| Crystal | Space group | System | Functional | Remark | Result | expt. |
|---|---|---|---|---|---|---|
| tetragonal Cs3AuCl2 | I4/mmm | - | GGA-PBEsol | - | elastic Debye temperature 111.1 K | - |
| tetragonal Mg3AlN3 | P4/mmm | - | HSE06 hybrid DFT | - | theoretical band gap 0.00 eV | - |
| rhombohedral ScInSb2S6 | R3m | ε_biax = +1.5% in the (0001) plane | GW (G0W0@PBEsol) | - | theoretical smallest direct gap 1.111 eV | - |
| tetragonal LuTi2TaO8 | I-4m2 | - | r2SCAN meta-GGA | doubtful | hole mass (harmonic mean over directions) 1.803 m_e | - |
| monoclinic scandium(III) telluride | P21/m | - | SCAN+rVV10 | - | mean electron mass 0.59 m_e | - |
| Al2PAs | P3m1 | +3% uniaxial strain along [0001] | r2SCAN meta-GGA | - | volume 22.1 Å³/atom | - |
| trigonal MgCd2S3 | P3m1 | (0001) plane strained biaxially by -3%, remaining dimensions unchanged | r2SCAN meta-GGA | - | energy relative to the unstrained cell 19.67 meV/atom; mean in-plane stress, positive in tension -4.545 GPa | - |
| tetragonal ditantalum silicide | I4/mcm | - | RPA@r2SCAN | - | energy of formation -0.56 eV/atom | formation enthalpy = -30 kcal/mol, or -0.434 eV/atom (298 K) |
| In2PSb | I-42d | - | PET-OMat-S (machine-learned potential) | - | energy of formation -0.15 eV/atom | - |
| α-Sr2VO4 | - | ε_biax = +3% in the (001) plane | rMS-RPBEl | - | volume 13.9 Å³/atom | unstrained Sr2VO4 (I4/mmm): volume = 13.22 Å³/atom (diffraction) |
| gamma-indium monoselenide | R3m | uniaxial ε_[11-20] = -2.4%, ε_⊥ = 0 | r2SCANh | - | theoretical band gap 1.44 eV | unstrained InSe (R3m): band gap = 1.26 eV (300 K, Photoluminescence) |
| hexagonal NbRu3Co2 | P-6m2 | - | r2SCAN meta-GGA | - | lowest optical phonon at the zone centre (negative if imaginary) 55.51 cm⁻¹ | - |
| tetragonal TaMoSi2As2 | P4mm | - | GGA-PBEsol | - | lowest optical phonon at the zone centre (negative if imaginary) 120.2 cm⁻¹ | - |
| monoclinic SnSTe | C2/m | - | HSE06 hybrid DFT | - | density of states within about 0.2 eV of the Fermi level 0.115 states/eV per atom | - |
| monoclinic K2GaInO4 | P2/m | - | HISS+SOC | - | theoretical band gap 5.09 eV | - |
| triclinic TaNbTiSnS8 | P-1 | - | HSE06+D3(BJ) | - | energy of formation -1.08 eV/atom | - |
| SrVO2 | R-3m | on the lattice of CaVO2 | PBEsol+DMFT | - | largest lasting moment of a d shell in the paramagnet 2.884 μB; largest instantaneous moment of a d shell 2.977 μB | - |
| RuPt3 | I4/mmm | on the lattice of RuIr3 | r2SCAN meta-GGA | - | density of states within about 0.2 eV of the Fermi level 1.143 states/eV per atom; mean Fermi velocity 4.093 10⁵ m/s; Drude plasma energy (mean over directions) 6.828 eV; Drude plasma energy (in the basal plane) 7.561 eV; Drude plasma energy (along c) 5.052 eV; resistivity times mean free path, ρλ (mean over directions) 5.639 10⁻¹⁶ Ω m² | - |
| rhombohedral PbP2Te4 | R-3m | - | rVV10 | - | bulk modulus 42 GPa | - |
| PbHfO3 | R3m | - | WC | - | volume 14.3 Å³/atom | PbHfO3 (Pbam): volume = 13.97 Å³/atom (diffraction) |
| tetragonal ordered MgS0.8Te0.2 | I-4m2 | - | HISS | - | lowest optical phonon at the zone centre (negative if imaginary) 55.00 cm⁻¹ | - |
| B2NP | I-42d | - | GGA-PBEsol | - | mean electron mass 0.33 m_e | - |
| orthorhombic Al3GaP2As2 | Pmm2 | - | r2SCAN meta-GGA | - | energy of formation -0.63 eV/atom | - |
| tetragonal LaSi2Al2 | I4/mmm | lattice fixed to that of LaGa2Al2 | GGA-PBEsol | - | resistivity times mean free path, ρλ (along c) 7.697 10⁻¹⁶ Ω m² | - |
| VNbCN | I41md | - | PBEsol+DMFT | - | theoretical band gap 0.00 eV | - |
| monoclinic Ti5Al2 | C2/m | - | GGA-PBEsol | without LO-TO splitting | top optical phonon 325 cm-1 | - |
| orthorhombic YPdAs | Pnma | - | PET-OMat-S (machine-learned potential) | - | volume 19.5 Å³/atom | - |
| trigonal Bi4Sb2S3 | P-3m1 | - | r2SCAN+D3(BJ) | - | volume 28.4 Å³/atom | - |
| cubic TaAlF6 | Fm-3m | - | r2SCANh | - | theoretical band gap 4.16 eV | - |
| orthorhombic Cd7S3Te4 | Imm2 | - | BLYP | doubtful: it includes the strain energy of another functional's geometry | energy of formation -0.56 eV/atom | - |
| monoclinic SnWS2Se2 | Cm | - | r2SCAN+SOC | doubtful: it includes the strain energy of another functional's geometry | energy of formation -0.28 eV/atom | - |
| KScC2O6 | R-3 | - | SevenNet-0 (machine-learned potential) | - | volume 13.4 Å³/atom | - |